[HSE06 hybrid DFT] Mg3Sn5O8 (P4mm), Ge substituting for Sn (site 1 of 4), 1 in 10: calculated widest band gap in the vicinity of the Fermi level = 1.793 eV, calculated gap between the highest occupied and lowest unoccupied levels = 1.793 eV
[N12-SX] hexagonal BaTiO3 (P6_3/mmc, hexagonal), Cu_Ti defect (site 1 of 2), 1 out of 6 (remark: doubtful): calculated widest band gap in the vicinity of the Fermi level = 1.762 eV [lab value: BaTiO3 (perovskite): band gap = 3.2 eV (approximate, undoped)]
[HSE06 hybrid DFT] ZrGe2N4 (Cc, monoclinic), In_Zr defect, x_In = 25%: calculated widest band gap in the vicinity of the Fermi level = 1.591 eV, calculated gap between the highest occupied and lowest unoccupied levels = 1.591 eV, net magnetic moment of the simulation cell (spin only) = 1 μB, maximum atom-resolved spin moment = 0.601 μB
[HSE06 hybrid DFT] tin platinum oxide (SnPtO4) (P2/m, monoclinic): calculated widest band gap in the vicinity of the Fermi level = 1.549 eV, calculated gap between the highest occupied and lowest unoccupied levels = 1.549 eV
[r2SCAN+D3(BJ)] MgSn2ZnO4 (Pm), neutral Zn vacancy, 32-atom cell: calculated widest band gap in the vicinity of the Fermi level = 1.235 eV, calculated gap between the highest occupied and lowest unoccupied levels = 0.357 eV
[HSE06 hybrid DFT] stibnite Sb2S3, W_Sb defect (5-fold site), 1 out of 16 (remark: doubtful): calculated widest band gap in the vicinity of the Fermi level = 0.774 eV [lab value: undoped Sb2S3 (orthorhombic stibnite, Pnma): band gap = 1.7 eV (single crystal, optical absorption)]
[DFT (PBEsol)] Sc2In3N5 (R3m), neutral In vacancy (site 1 of 3), 30-atom cell (remark: doubtful): calculated widest band gap in the vicinity of the Fermi level = 0.337 eV
[PBE0] barium ruthenium oxide (BaRuO4) (P2_1/c, monoclinic), S_O defect (site 4 of 4), 1 out of 16: calculated widest band gap in the vicinity of the Fermi level = 2.432 eV, calculated gap between the highest occupied and lowest unoccupied levels = 2.432 eV, net magnetic moment of the simulation cell (spin only) = 8 μB, maximum atom-resolved spin moment = 0.957 μB
[DFT (PBEsol)] NaCrSi2O6 pyroxene, neutral Na_Cr defect, periodic cell with 40 atoms: calculated widest band gap in the vicinity of the Fermi level = 1.379 eV, calculated gap between the highest occupied and lowest unoccupied levels = 0.034 eV
[DFT-LDA] Pb6Se5Te (P-3m1): calculated widest band gap in the vicinity of the Fermi level = 0.329 eV, calculated gap between the highest occupied and lowest unoccupied levels = 0.329 eV
[DD-r2SCANH+SOC] alpha-Bi2Se3, Sc_Bi defect, x_Sc = 7.14%: calculated widest band gap in the vicinity of the Fermi level = 0.524 eV, calculated gap between the highest occupied and lowest unoccupied levels = 0.524 eV [lab value: undoped Bi2Se3 (R-3m): band gap = 0.3 eV (298 K)]
[HSE06 hybrid DFT] 3R-CuInO2, As_In defect, 1 out of 7: calculated widest band gap in the vicinity of the Fermi level = 2.402 eV, calculated gap between the highest occupied and lowest unoccupied levels = 2.402 eV
[DD-PBE0] monoclinic Ba2TiO4, Hf_Ti defect, 1 out of 4: calculated widest band gap in the vicinity of the Fermi level = 6.568 eV, calculated gap between the highest occupied and lowest unoccupied levels = 6.568 eV
[DD-PBE0] Mg2Zn2STe3 (Pm, monoclinic): calculated widest band gap in the vicinity of the Fermi level = 2.522 eV, calculated gap between the highest occupied and lowest unoccupied levels = 2.522 eV
[HSE12s] indium gallium nitride (In3Ga2N5) (Cm, monoclinic), neutral Va_In defect (site 3 of 3), periodic cell with 30 atoms: calculated widest band gap in the vicinity of the Fermi level = 0.248 eV, calculated gap between the highest occupied and lowest unoccupied levels = 0.248 eV, net magnetic moment of the simulation cell (spin only) = 3 μB, maximum atom-resolved spin moment = 0.579 μB
[HSE06 hybrid DFT] SrHF (P4/nmm, tetragonal), Cl_F defect, 1 out of 8: calculated widest band gap in the vicinity of the Fermi level = 3.955 eV, calculated gap between the highest occupied and lowest unoccupied levels = 3.955 eV